{"formula": "Rb4HgP2", "sg": "R-3m", "xc": "r2SCAN", "K0 [GPa]": 16}
{"formula": "cesium pentatitanate", "sg": "C2/m", "xc": "r²SCAN+U", "K0 [GPa]": 51}
{"formula": "Hf15MoO32", "sg": "Cm", "xc": "r2SCAN", "K0 [GPa]": 242}
{"formula": "BiSm3O6", "sg": "R-3", "xc": "r2SCAN", "K0 [GPa]": 136}
{"formula": "Cu2Pt3Ti", "sg": "Cmmm", "xc": "r2SCAN", "K0 [GPa]": 221}
{"formula": "ZrGe2", "sg": "Cmcm", "xc": "PBEsol", "K0 [GPa]": 121}
{"formula": "Al3Ga2Ca2Ba", "sg": "P63/mmc", "xc": "r²SCAN+rVV10", "K0 [GPa]": 50}
{"formula": "PdIrO4", "sg": "P2/m", "xc": "r2SCAN", "K0 [GPa]": 202}
{"formula": "Zr4YN5", "sg": "Immm", "xc": "r2SCAN", "K0 [GPa]": 242}
{"formula": "Y6Te5Se", "sg": "C2/m", "xc": "r2SCAN", "K0 [GPa]": 62}
{"formula": "W8Ta", "sg": "I4/mmm", "xc": "r2SCAN", "K0 [GPa]": 306}
{"formula": "Ti3Hf2Ge4", "sg": "Pnma", "xc": "r2SCAN", "K0 [GPa]": 145}
{"formula": "Ga2Fe4O9", "sg": "Cc", "xc": "r²SCAN+U", "K0 [GPa]": 221}
{"formula": "Heusler CuNi2Sb", "xc": "r2SCAN", "K0 [GPa]": 169}
{"formula": "Bi3Hf4Te", "sg": "P-6m2", "xc": "r²SCAN+rVV10", "K0 [GPa]": 91}
{"formula": "Bi2Zr3Te", "sg": "P63/mmc", "xc": "r²SCAN+rVV10", "K0 [GPa]": 74}
{"formula": "dialuminum trisulfide", "sg": "P-3m1", "xc": "r²SCAN+rVV10", "K0 [GPa]": 46}
{"formula": "Cu2LaSb2", "sg": "P4/nmm", "xc": "r2SCAN", "K0 [GPa]": 81}
{"formula": "SnCdCu2Te2S2", "sg": "C2", "xc": "r2SCAN", "K0 [GPa]": 59}
{"formula": "Y3ZrN4", "sg": "R-3m", "xc": "r²SCAN+rVV10", "K0 [GPa]": 196}
{"formula": "Pd2Ta5", "sg": "I4/mmm", "xc": "r2SCAN", "K0 [GPa]": 210}
{"formula": "Zn3Ni4Li", "sg": "Pmmm", "xc": "r2SCAN", "K0 [GPa]": 145}
{"formula": "LiMn2F7", "sg": "C2/c", "xc": "r²SCAN+U", "K0 [GPa]": 46}
{"formula": "IrIn6O12", "sg": "R-3", "xc": "r2SCAN", "K0 [GPa]": 170}
{"formula": "IrCo3Sc2", "sg": "P63/mmc", "xc": "r2SCAN", "K0 [GPa]": 159}
{"formula": "CuSiAsTe", "sg": "R3m", "xc": "r²SCAN+rVV10", "K0 [GPa]": 70}
{"formula": "aluminium orthoborate", "sg": "Cc", "xc": "r2SCAN", "K0 [GPa]": 52, "experiment": "AlBO3 (R-3c): bulk modulus 207.2 GPa (synchrotron powder XRD in a diamond anvil cell at room temperature)"}
{"formula": "infinite-layer CuSrO2", "sg": "P4/mmm", "xc": "r2SCAN", "K0 [GPa]": 124}
{"formula": "CrHo3O6", "sg": "R-3", "xc": "r²SCAN+U", "K0 [GPa]": 169}
{"formula": "ordered MnGe0.0625Si0.9375O3", "sg": "P1", "xc": "r²SCAN+U", "K0 [GPa]": 91}
{"formula": "Nb2Te2Se", "sg": "P21/m", "xc": "r²SCAN+rVV10", "K0 [GPa]": 72}
{"formula": "Mn4Zr3Ge4", "sg": "Immm", "xc": "r2SCAN", "K0 [GPa]": 110}